ScHfO₂ (space group P6₃/mmc) was studied in DFT-r2SCAN, where its density of states within about 0.2 eV of the Fermi level equals 0.417 states/eV per atom.
CrAu₃ (space group Pm3̄m) was studied in OFR2 (remark: not the ground state), where its density of states within about 0.4 eV of the Fermi level equals 0.436 states/eV per atom and its largest spin moment on one atom equals 3.839 μB.
Sc₂Al₂BiSb (space group I4mm) was studied in DFT-PBEsol (remark: without LO-TO splitting), where its highest zone-center phonon frequency equals 310 cm⁻¹.
Within optB86b-vdW, Zn9Al2Ga (space group P-1) is found to have a density of states within about 0.4 eV of the Fermi level of 0.278 states/eV per atom.
Mo₃S₃Se₂Te (space group P3m1) was studied in r²SCAN+D3(BJ), where its volume equals 20 Å³ per atom.
zinc-blende ZnTe was studied in SevenNet-0+D3(BJ) (machine-learned potential), where its volume equals 28 Å³ per atom. Experiment gives it a volume of 28.22 Å³/atom (diffraction).
Within PBEsol+U+SOC, CdBe3STe3 (space group R3m) is found to have a lowest optical phonon at the zone centre (negative if imaginary) of 66.87 cm⁻¹.
Ta₂WSi₂ (space group P4/mbm) was studied in DFT-HSE06, where its formation energy equals -0.5 eV per atom.
MnPd₂Pb (space group Fm3̄m) (with the lattice vectors of MnPd₂Sn) was studied in DFT (LDA), where its density of states within about 0.2 eV of the Fermi level equals 0.531 states/eV per atom, its mean Fermi velocity equals 5.592 10⁵ m/s, its spin polarisation near the Fermi level equals -16.96 % and its largest spin moment on one atom equals 3.784 μB.
Cs₂AgAuTiS₄ (space group C222) (at 2 GPa) was studied in DFT-PBEsol, where its calculated band gap equals 1.2 eV.
BaNiO₃ (space group P6₃mc) (uniaxial strain ε = -3% along [112̄0]) was studied in DFT-r2SCAN (remark: doubtful), where its energy relative to the unstrained cell equals 5.865 meV/atom and its uniaxial stress, positive in tension equals -4.882 GPa.
Within DFT-PBEsol, BSi₂P (space group I4̄2d) is found to have a formation energy of -0.2 eV per atom.
Within SevenNet-0+D3(BJ) (machine-learned potential), ordered In₀.₆Al₀.₄As₀.₄Sb₀.₆ (space group R3m) is found to have a volume of 30 Å³ per atom.
ordered Sn₀.₅Ge₀.₅S₀.₇₅Se₀.₂₅ (space group Cm) (-1% (001) biaxial strain) was studied in DFT-PBEsol (remark: without LO-TO splitting), where its highest zone-center phonon frequency equals 229 cm⁻¹.
Within DFT (LDA), Cs4RbCuO2Te (space group P4/mmm) (remark: doubtful: it includes the strain energy of another functional's geometry) is found to have a formation energy of -1.2 eV per atom.
Within DFT-PBEsol, BaTiP2O8 (space group P-3m1) is found to have a bulk modulus of 78 GPa.
SrSc₂TiO₆ (space group P3̄m1) was studied in DFT-r2SCAN, where its formation energy equals -3.3 eV per atom.
Within PET-OMat-S (machine-learned potential), BeCd₅Se₂Te₄ (space group P3m1) is found to have an elastic constant C44 of 14.02 GPa, a Poisson's ratio (Hill average) of 0.332, a longitudinal speed of sound in a polycrystal of 3.323 km/s, a transverse speed of sound in a polycrystal of 1.668 km/s and an elastic Debye temperature of 175.8 K.
Within DFT-PBEsol, InBi (space group P4/nmm) ((001)-plane biaxial strain: +2.4%, cell clamped out of plane) (remark: doubtful) is found to have a density of states within about 0.2 eV of the Fermi level of 0.320 states/eV per atom.
LuSeF (space group P4/nmm) (with the lattice vectors of LaSeF) was studied in DFT-HSE06, where its calculated band gap equals 2.6 eV.
BaSb₂B₂O₇ (space group R32) was studied in DFT-PBEsol, where its mean electron effective mass equals 0.63 electron masses.
ZrWSn₂Se₄S₄ (space group P1̄) was studied in r²SCAN+D3(BJ)-ATM, where its formation energy equals -0.7 eV per atom.
ordered Ge₀.₅Si₃.₅C (space group R3m) (-1% (0001) biaxial strain) was studied in DFT-HSE06, where its density of states within about 0.2 eV of the Fermi level equals 0.051 states/eV per atom, its energy relative to the unstrained cell equals 2.402 meV/atom and its mean in-plane stress, positive in tension equals -2.368 GPa.
Within rVV10, Mg₂Al₂Se₃Te₂ (space group P3̄m1) (remark: doubtful: two programs disagree under rVV10) is found to have a hole mass (harmonic mean over directions) of 1.300 m_e.
Within MACE-MPA-0 (machine-learned potential), CaSn₂Sb (space group P4/mmm) (remark: without LO-TO splitting) is found to have a highest zone-center phonon frequency of 150 cm⁻¹.
anti-ThCr2Si2-type La₂BiO₂ was studied in v2-sregTM, where its density of states within about 0.2 eV of the Fermi level equals 0.160 states/eV per atom.
Within DFT-PBEsol, Si₂Ge₃C (space group Imm2) (-0.5% (001) biaxial strain) is found to have a volume of 18 Å³ per atom.
Within SOGGA11, Fe5In (space group P-3m1) is found to have a net magnetic moment of 2.0 μB per atom.
zinc-blende AlP (+3% (111) biaxial strain) was studied in DFT-r2SCAN (remark: without LO-TO splitting), where its highest zone-center phonon frequency equals 428 cm⁻¹. When unstrained AlP (zincblende, F-43m) is measured, the zone-centre TO phonon is 54.5 meV.
Within PET-MAD-S 1.6 (machine-learned potential), In₃GaAl₃Sb₇ (space group R3m) is found to have a shear modulus (Hill average) of 23.76 GPa, a Young's modulus (Hill average) of 60.92 GPa, an elastic constant C11 of 82.38 GPa, an elastic constant C12 of 30.77 GPa, an elastic constant C13 of 25.68 GPa and an elastic constant C33 of 90.59 GPa.
Ti₄C₂GeZn (space group P6̄m2) (with the lattice vectors of Ti₄C₂GeSn) was studied in DFT-r2SCAN, where its mean distance to the nearest neighbour equals 2.309 Å and its mean distance from the Zn site to its 12 nearest neighbours equals 3.011 Å.
Within DFT-HSE06, HfSi (space group Cmcm) (remark: without LO-TO splitting) is found to have a highest zone-center phonon frequency of 413 cm⁻¹.